Computed values

When SrV2O5 (P212121) is calculated with r2SCAN+U, the bulk modulus is 73 GPa. We ran r2SCAN+U on BaNi(SeO3)2 (R-3) and found that its bulk modulus is 67 GPa. When Ti2Pb (P63/mmc, #194) is calculated with DFT-r2SCAN, the bulk modulus is 106 GPa. We ran DFT-r2SCAN on Ta4Cr5B8 (I4/m, #87) (without spin polarization) and found that its bulk modulus is 293 GPa. We ran DFT-r2SCAN on BaMn3FeF11 (R3c) and found that its bulk modulus is 71 GPa. We ran DFT-PBEsol on Ti5Mn4 (I4/mmm) and found that its bulk modulus is 166 GPa. When MnCoGe (P63mc, #186) is calculated with DFT-r2SCAN, the bulk modulus is 132 GPa. We ran DFT-r2SCAN on Li5Ba4B30 (P4/m, #83) and found that its bulk modulus is 147 GPa. We ran DFT-r2SCAN on NaBaHgSb (P4/nmm, #129) and found that its bulk modulus is 28 GPa. When MgZn2GaN3 (Cm, #8) is calculated with DFT-r2SCAN, the bulk modulus is 151 GPa. When SiO2 (P3121, #152) is calculated with r2SCAN+rVV10, the bulk modulus is 43 GPa. In experiments on it, the bulk modulus is 37 GPa (quartz, adiabatic). When NaHgSb (F-43m, #216) is calculated with r2SCAN+rVV10, the bulk modulus is 42 GPa. When low-cristobalite AlPO4 (C2221) is calculated with DFT-r2SCAN, the bulk modulus is 13 GPa. Measurements on AlPO4 (α-quartz type, P3121) find a bulk modulus of 29.3 GPa (298 K, adiabatic, Hill average from single-crystal constants, ultrasonic pulse). We ran DFT-r2SCAN on Ti3CrFe2N (Fd-3m, #227) and found that its bulk modulus is 190 GPa. We ran DFT-r2SCAN on LiAl(CO3)2 (R-3) and found that its bulk modulus is 88 GPa. We ran DFT-r2SCAN on MnB2 (R-3m) and found that its bulk modulus is 185 GPa. Experimentally, MnB2 (P6/mmm) has a bulk modulus of 169.9 GPa (powder, X-ray diffraction in a diamond anvil cell).